r2SCANh predicts that Sr3Cu2Sc2O5S2 (I4/mmm, no. 139) has an E_f of -2.69 eV/atom.

DFT (r2SCAN) predicts that orthorhombic PdSe2 (Pbca) has an a of 5.770 Å, a lattice constant b of 5.911 Å and a unit-cell parameter c of 8.130 Å. When PdSe2 (Pbca) is measured, a = 5.72, b = 5.8, c = 7.67 Å (diffraction, on the paper's own axes).

hybrid DFT (HSE06) predicts that erbium ferrite orthoferrite (r2SCAN-D4 optimized structure) (remark: on the structure from r²SCAN+D4, of the electrons alone, at long wavelengths) has an index of refraction of 2.23 and an optical anisotropy Δn of 0.0575.

r2SCAN+D4 gives chalcopyrite silver selenogallate an elastic modulus C33 of 68.1 GPa, an elastic modulus C44 of 17.7 GPa and an elastic modulus C66 of 27.0 GPa. In the lab, it shows a C33 of 70.7 GPa (inelastic neutron scattering), a C44 of 21.2 GPa (inelastic neutron scattering) and a C66 of 24.7 GPa (inelastic neutron scattering).

DFT (PBE) predicts that Ba2BiInS5 (Cmc21) has a mean atomic volume of 28.1 Å3/atom. Experiment gives it a volume of 27.36 Å³/atom (293 K, diffraction).

optB88-vdW predicts that Th3P4-type La3S4 has an a of 8.742 Å. Measurements on La3S4 (I-43d) find a = 8.7 Å (diffraction).

r2SCAN+D4 predicts that common salt has a longitudinal acoustic velocity (v_L) of 4.82 km s⁻¹, a transverse sound velocity of 2.81 km s⁻¹ and a θ_D of 329 K. In the lab, it shows a longitudinal speed of sound of 4.547 km/s (rock salt, 300 K, Hill average of measured single-crystal constants, ultrasonic pulse), a transverse speed of sound of 2.65 km/s (halite) and a Debye temperature of 308 K (calorimetric).

DFT (r2SCAN) predicts that Tl (P63/mmc) has an elastic modulus C33 of 52.0 GPa, an elastic modulus C44 of 7.3 GPa and an elastic modulus C66 of 3.2 GPa. Experiment gives it a C33 of 52.8 GPa (single crystal, 300 K, ultrasonic pulse-echo), a C44 of 7.2 GPa (hexagonal, single crystal, 298 K) and a C66 of 2.7 GPa (hcp, 300 K).

G0W0@r2SCAN, plus r2SCAN's shift by spin-orbit coupling predicts that defect chalcopyrite mercury gallium sulfide (I-4, no. 82) (r2SCAN-optimized structure) has a calculated smallest direct band-gap energy E_g,dir of 2.97 eV. As measured, it has a smallest direct gap of 2.84 eV.

DFT (r2SCAN) predicts that hashemite (barium chromate(VI)) has a polycrystalline Poisson's ratio ν of 0.386, an elastic modulus C12 of 46.7 GPa, an elastic modulus C13 of 39.0 GPa, an elastic modulus C33 of 106 GPa and an elastic modulus C66 of 18.2 GPa.

MS2 predicts that α-elemental magnesium (remark: without LO-TO splitting) has a highest optical phonon frequency at Γ of 238 1/cm. Experimentally, Mg (P63/mmc) has a highest zone-centre phonon of 7.23 THz, or 241 cm⁻¹ (hcp, 290 K, Γ3+ mode, from force-constant fit to measured phonon data).

SCAN gives monazite-type strontium chromate(VI) an a of 6.702 Å, a lattice constant b of 7.355 Å, a unit-cell parameter c of 8.553 Å and a β of 126.59 deg. When it is measured, a = 7.065, b = 7.376, c = 6.741 Å (monazite-type, P21/n setting, powder XRD, on the paper's own axes).